Formula & Space group & Theory & Remark & Result & expt. \\
\hline
tetragonal Mg$_{2}$CoSe$_{3}$ & P4/nmm & r2SCAN+rVV10 & - & maximum local moment m$_{max}$ 1.77 μ_B; magnetisation μ$_{0M}$ 0.00 T; magnitude of the spin polarisation P at the Fermi energy 0.00 %; E(lowest non-FM order) − E(FM) -74 meV per magnetic atom & - \\
CrCoIrPdPtZn3 & P4mm & r²SCAN & - & maximum local moment m$_{max}$ 1.84 μ_B; magnetisation μ$_{0M}$ 0.36 T; magnitude of the spin polarisation P at the Fermi energy 8 %; E(lowest non-FM order) − E(FM) 4 meV per magnetic atom & - \\
tetragonal KFeO$_{2}$ & I$\bar{4}$2d & r2SCAN+U & - & maximum local moment m$_{max}$ 3.69 μ_B; magnetisation μ$_{0M}$ 0.00 T; E(lowest non-FM order) − E(FM) -304.9 meV per magnetic atom & KFeO2 (Pbca): ordered moment 3.91 μB (for Fe, neutron powder diffraction) \\
RuV2O5 & P-1 & HSE06 & - & maximum local moment m$_{max}$ 1.13 μ_B; magnetisation μ$_{0M}$ 0.29 T; E(lowest non-FM order) − E(FM) 2 meV per magnetic atom & - \\
CrF3 & Imma & r2SCAN+U & - & maximum local moment m$_{max}$ 2.39 μ_B; magnetisation μ$_{0M}$ 0.00 T; E(lowest non-FM order) − E(FM) -22 meV per magnetic atom & CrF3 (R-3c): ordered moment 3 μB (for Cr, 4.2 K) \\
triclinic Cu(OH)Br & P$\bar{1}$ & r2SCAN+rVV10 & - & maximum local moment m$_{max}$ 0.61 μ_B; magnetisation μ$_{0M}$ 0.00 T; E(lowest non-FM order) − E(FM) -12 meV per magnetic atom & - \\
tetragonal Y$_{2}$Ni$_{2}$S$_{5}$ & P4/mmm & r2SCAN+rVV10 & the magnetic order is undecided & maximum local moment m$_{max}$ 0.46 μ_B; magnetisation μ$_{0M}$ 0.07 T; magnitude of the spin polarisation P at the Fermi energy 64 %; E(lowest non-FM order) − E(FM) 0.0 meV per magnetic atom & - \\
monoclinic Ni$_{6}$Ir & C2/m & r²SCAN & - & maximum local moment m$_{max}$ 0.88 μ_B; magnetisation μ$_{0M}$ 0.79 T; magnitude of the spin polarisation P at the Fermi energy 63 %; E(lowest non-FM order) − E(FM) 21 meV per magnetic atom & - \\
orthorhombic MgNi$_{2}$O$_{4}$ & Imma & r2SCAN+U & - & maximum local moment m$_{max}$ 1.66 μ_B; magnetisation μ$_{0M}$ 0.00 T; E(lowest non-FM order) − E(FM) -115 meV per magnetic atom & - \\
monoclinic CaReSiO$_{5}$ & C2/c & r²SCAN & - & maximum local moment m$_{max}$ 1.22 μ_B; magnetisation μ$_{0M}$ 0.00 T; E(lowest non-FM order) − E(FM) -220 meV per magnetic atom & - \\
monoclinic Sr$_{8}$Ru$_{4}$WTeO$_{24}$ & C2/m & r²SCAN & - & maximum local moment m$_{max}$ 1.31 μ_B; magnetisation μ$_{0M}$ 0.00 T; E(lowest non-FM order) − E(FM) -54 meV per magnetic atom & - \\
tetragonal Ni$_{2}$Pd$_{3}$Cu$_{2}$Ag & P$\bar{4}$m2 & r²SCAN & - & maximum local moment m$_{max}$ 0.95 μ_B; magnetisation μ$_{0M}$ 0.25 T; magnitude of the spin polarisation P at the Fermi energy 57 %; E(lowest non-FM order) − E(FM) 28 meV per magnetic atom & - \\
orthorhombic FeSn$_{2}$Ge & Cmce & r²SCAN & - & maximum local moment m$_{max}$ 2.38 μ_B; magnetisation μ$_{0M}$ 0.31 T; magnitude of the spin polarisation P at the Fermi energy 2 %; E(lowest non-FM order) − E(FM) 12 meV per magnetic atom & - \\
Fe2Co3Sn & P4/nmm & r²SCAN & - & maximum local moment m$_{max}$ 3.19 μ_B; magnetisation μ$_{0M}$ 1.68 T; magnitude of the spin polarisation P at the Fermi energy 96 %; E(lowest non-FM order) − E(FM) 139 meV per magnetic atom & - \\
trigonal FeNi$_{3}$Sn$_{4}$ & P$\bar{3}$m1 & r²SCAN & - & maximum local moment m$_{max}$ 2.72 μ_B; magnetisation μ$_{0M}$ 0.00 T; magnitude of the spin polarisation P at the Fermi energy 0.00 %; E(lowest non-FM order) − E(FM) -44.3 meV per magnetic atom & - \\
hexagonal Mo$_{3}$Te$_{5}$ & P6$_{3}$/mmc & r2SCAN+rVV10 & - & maximum local moment m$_{max}$ 0.51 μ_B; magnetisation μ$_{0M}$ 0.00 T; magnitude of the spin polarisation P at the Fermi energy 0.00 %; E(lowest non-FM order) − E(FM) -6 meV per magnetic atom & - \\
tetragonal Li$_{4}$ZnTi$_{8}$V$_{4}$N$_{17}$ & I4/m & r²SCAN & - & maximum local moment m$_{max}$ 0.57 μ_B; magnetisation μ$_{0M}$ 0.00 T; magnitude of the spin polarisation P at the Fermi energy 0.00 %; E(lowest non-FM order) − E(FM) -26.8 meV per magnetic atom & - \\
stannite-type Cu$_{2}$CoGeS$_{4}$ & - & HSEsol & - & maximum local moment m$_{max}$ 2.46 μ_B; magnetisation μ$_{0M}$ 0.00 T; E(lowest non-FM order) − E(FM) -11 meV per magnetic atom & - \\
monoclinic MnTiIrO$_{6}$ & Pc & r2SCAN+U & the magnetic order is undecided & maximum local moment m$_{max}$ 2.79 μ_B; magnetisation μ$_{0M}$ 0.38 T; magnitude of the spin polarisation P at the Fermi energy 19 %; E(lowest non-FM order) − E(FM) 0.0 meV per magnetic atom & - \\
Co4Rh5Be3 & P4/mmm & GGA-PBEsol & the magnetic order is undecided & maximum local moment m$_{max}$ 1.84 μ_B; magnetisation μ$_{0M}$ 0.00 T; magnitude of the spin polarisation P at the Fermi energy 0.00 %; E(lowest non-FM order) − E(FM) -2 meV per magnetic atom & - \\
trigonal FeSc$_{2}$TaS$_{6}$ & P$\bar{3}$1m & r2SCAN+rVV10 & - & maximum local moment m$_{max}$ 3.32 μ_B; magnetisation μ$_{0M}$ 0.00 T & - \\
Ru2VO6 & C2/m & r2SCAN+U & - & maximum local moment m$_{max}$ 0.88 μ_B; magnetisation μ$_{0M}$ 0.13 T; magnitude of the spin polarisation P at the Fermi energy 95 % & - \\
trigonal La$_{5}$GdTh$_{8}$Pu & P3m1 & r²SCAN & - & maximum local moment m$_{max}$ 7.85 μ_B; magnetisation μ$_{0M}$ 0.00 T; magnitude of the spin polarisation P at the Fermi energy 0.00 %; E(lowest non-FM order) − E(FM) -6 meV per magnetic atom & - \\
trigonal CrSn$_{3}$P$_{4}$ & P3 & r2SCAN+rVV10 & the magnetic order is undecided & maximum local moment m$_{max}$ 2.77 μ_B; magnetisation μ$_{0M}$ 0.00 T; magnitude of the spin polarisation P at the Fermi energy 0.00 %; E(lowest non-FM order) − E(FM) -3 meV per magnetic atom & - \\
monoclinic Sc$_{3}$NbFe$_{4}$Co$_{2}$Be$_{2}$ & Cm & BEEF-vdW & - & maximum local moment m$_{max}$ 1.88 μ_B; magnetisation μ$_{0M}$ 0.00 T; magnitude of the spin polarisation P at the Fermi energy 10 %; E(lowest non-FM order) − E(FM) -8 meV per magnetic atom & - \\
monoclinic FePd & P2$_{1}$/m & r²SCAN & - & maximum local moment m$_{max}$ 3.26 μ_B; magnetisation μ$_{0M}$ 1.45 T; magnitude of the spin polarisation P at the Fermi energy 53 % & FePd (L1_0, P4/mmm): saturation magnetisation 1.4 T; FePd (P4/mmm): ordered moment 2.9 μB (for Fe, neutron diffraction) \\
cubic Nb$_{12}$VO$_{12}$ & Im$\bar{3}$m & r²SCAN & the magnetic order is undecided & maximum local moment m$_{max}$ 0.35 μ_B; magnetisation μ$_{0M}$ 0.00 T; magnitude of the spin polarisation P at the Fermi energy 3 %; E(lowest non-FM order) − E(FM) 0.0 meV per magnetic atom & - \\
GdSc3O6 & P212121 & r²SCAN & the magnetic order is undecided & maximum local moment m$_{max}$ 6.87 μ_B; magnetisation μ$_{0M}$ 0.66 T; E(lowest non-FM order) − E(FM) 0.0 meV per magnetic atom & - \\
V3(PO4)2 & Cmce & HSE06 & the magnetic order is undecided & maximum local moment m$_{max}$ 2.19 μ_B; magnetisation μ$_{0M}$ 0.00 T; E(lowest non-FM order) − E(FM) -216 meV per magnetic atom & - \\
tetragonal CoNiPd$_{2}$Cu & I4mm & r²SCAN & - & maximum local moment m$_{max}$ 2.16 μ_B; magnetisation μ$_{0M}$ 0.58 T; magnitude of the spin polarisation P at the Fermi energy 61 %; E(lowest non-FM order) − E(FM) 4 meV per magnetic atom & - \\
Mo3CrFe6Ge2 & P3m1 & r²SCAN & - & maximum local moment m$_{max}$ 2.70 μ_B; magnetisation μ$_{0M}$ 1.20 T; magnitude of the spin polarisation P at the Fermi energy 50 %; E(lowest non-FM order) − E(FM) 11 meV per magnetic atom & - \\
trigonal NiPd$_{3}$Cu$_{2}$ & P$\bar{3}$m1 & r²SCAN & the magnetic order is undecided & maximum local moment m$_{max}$ 1.21 μ_B; magnetisation μ$_{0M}$ 0.23 T; magnitude of the spin polarisation P at the Fermi energy 66 %; E(lowest non-FM order) − E(FM) 2 meV per magnetic atom & - \\